compound	space group	functional	volume [Å³/atom]	experimental value
Ge3 Yb5	P63/mcm, hexagonal	r2SCAN	25.8	volume 24.80 Å³/atom (diffraction)
F6 Tl1 Y1	P-6m2, hexagonal	optB86b-vdW	11.8	-